- defect chalcopyrite CdGa2Te4: HSE06+D3 B (HSE06) 36 GPa, shear modulus (HSE06) 20 GPa, HSE06 Young's modulus 51 GPa, vm 2.048 km/s, smallest directional shear modulus 10.7 GPa
- chernovite (YAsO4): hybrid DFT (HSE06) B (HSE06) 136 GPa, shear modulus (HSE06) 60 GPa, HSE06 Young's modulus 156 GPa; vs measured: bulk modulus 142 GPa (zircon, powder, 300 K, high-pressure XRD)
- rock-salt SrO [Fm-3m]: hybrid DFT (HSE06) B (HSE06) 92.6 GPa, shear modulus (HSE06) 59 GPa, HSE06 Young's modulus 147 GPa; vs measured: bulk modulus 91.2 GPa, shear modulus 58.7 GPa, Young's modulus 142.3 GPa (300 K, Hill average of single-crystal elastic constants)
- Ca5Y3S8 [R-3m, rhombohedral]: hybrid DFT (HSE06) B (HSE06) 74 GPa, shear modulus (HSE06) 49 GPa, HSE06 Young's modulus 121 GPa
- CsAuTe [Pmma, orthorhombic]: HSE06+D3 B (HSE06) 19 GPa, shear modulus (HSE06) 9 GPa, HSE06 Young's modulus 23 GPa, vm 1.259 km/s, smallest directional shear modulus 6.1 GPa
- CuGeSiP3 [Cm, monoclinic]: hybrid DFT (HSE06) B (HSE06) 97 GPa, shear modulus (HSE06) 61 GPa, HSE06 Young's modulus 150 GPa
- AgCuS [Pnma]: HSE06+D3 B (HSE06) 52 GPa, shear modulus (HSE06) 23 GPa, HSE06 Young's modulus 59 GPa, vm 2.038 km/s, smallest directional shear modulus 12.3 GPa
- LiInTe2 [I-42d, tetragonal]: HSE06+D3 B (HSE06) 32 GPa, shear modulus (HSE06) 12 GPa, HSE06 Young's modulus 33 GPa, vm 1.747 km/s, smallest directional shear modulus 7.4 GPa